First-principles data

At the HSE06+D3(BJ) level, HfSnPtSe6 (space group R3) shows a CBM effective mass of 1.14 m_e.
At the MGGAC level, a freestanding sheet of Ta3TeI7 (space group P6_3mc) (1-layer-thick film) (remark: doubtful) shows a CBM effective mass of 2.28 m_e.
At the PBEsol level, ordered Ga0.2Al0.8N (space group Immm) shows a CBM effective mass of 0.52 m_e.
At the PBEsol level, BiTeCl (space group P63mc) shows a CBM effective mass of 0.19 m_e. When BiTeCl (P63mc) is measured, the electron mass is 0.2 m_e (doped, in the basal plane, Shubnikov-de Haas oscillations).
According to PBEsol, CuCNSe (space group R3m) has a CBM effective mass of 0.47 m_e.
According to optB88-vdW, SrZn2F6 (space group P-31m) has a CBM effective mass of 0.52 m_e.
According to r²SCAN, K2MgZrSe4 (space group P2/m) (remark: doubtful) has a CBM effective mass of 0.56 m_e.
According to r²SCAN, Ag3Sc2AlO6 (space group C2/m) has a CBM effective mass of 0.56 m_e.
At the rVV10 level, ordered HfS0.2Se1.6Te0.2 (space group Cm) (remark: doubtful) shows a CBM effective mass of 0.48 m_e.
According to r2SCAN+D3(BJ), Mo3S5Te (space group Cm) has a CBM effective mass of 0.67 m_e.
According to PBEsol, ordered La2TiN2Te0.5S1.5 (space group Amm2) (remark: doubtful: the gap is so narrow that the bands may be inverted) has a CBM effective mass of 0.21 m_e.
According to r²SCAN, Ge5Si (space group C2/m) has a CBM effective mass of 0.08 m_e.
At the r²SCAN level, Li3BiO4 (space group I-43m) shows a CBM effective mass of 0.49 m_e.
According to N12, BaSrSn3O8 (space group Cm) has a CBM effective mass of 0.39 m_e.
According to OFR2, Sr4PbS5 (space group I4/m) (remark: doubtful) has a CBM effective mass of 0.47 m_e.
According to rVV10, Sn2GeCl8 (space group P2_1/c) has a CBM effective mass of 2.64 m_e.
According to PBEsol, LiSr4Nb3O12 (space group Im-3m) has a CBM effective mass of 0.72 m_e.
According to PBEsol, BaBF5 (space group Amm2) has a CBM effective mass of 0.54 m_e.
At the N12 level, CaHgI2 (space group R-3m) shows a CBM effective mass of 1.03 m_e.
At the MS2 level, Ca3MgMo4O16 (space group C2) (remark: doubtful) shows a CBM effective mass of 4.85 m_e.
At the rev-vdW-DF2 level, SbP3S6 (space group Pmc2_1) shows a CBM effective mass of 0.42 m_e.
According to N12, ordered MgHf0.5Ti0.5O3 (space group R3) (remark: doubtful) has a CBM effective mass of 5.39 m_e.
According to HLE17, ordered Mg0.5Hg0.5SiP2 (space group I-4) (remark: doubtful) has a CBM effective mass of 0.21 m_e.
At the rSCAN level, CsNaPo (space group P4/nmm) shows a CBM effective mass of 0.20 m_e.
According to rev-vdW-DF2, ordered Sn0.5Ge0.5Se0.625Te0.375 (space group Pm) (remark: doubtful) has a CBM effective mass of 0.20 m_e.
According to HSE06+D3, Ta2Cr2O11 (space group R-3m) has a CBM effective mass of 0.94 m_e.
At the r²SCAN level, ordered BeZnS0.5Te1.5 (space group Pmm2) shows a CBM effective mass of 0.33 m_e.
At the HSE06 level, TiMnRhGe (space group F-43m) shows a CBM effective mass of 3.57 m_e.
According to HSE06, Al2BP2As (space group P3m1) has a CBM effective mass of 0.34 m_e.
At the HSE06 level, Ga2SeSTe (space group Cc) shows a CBM effective mass of 0.40 m_e.
At the r2SCAN+D3(BJ) level, Bi3Sb3S2Te7 (space group P1) shows a CBM effective mass of 0.21 m_e.
At the r²SCAN level, VGeO4 (space group I4_1md) (remark: doubtful) shows a CBM effective mass of 2.55 m_e.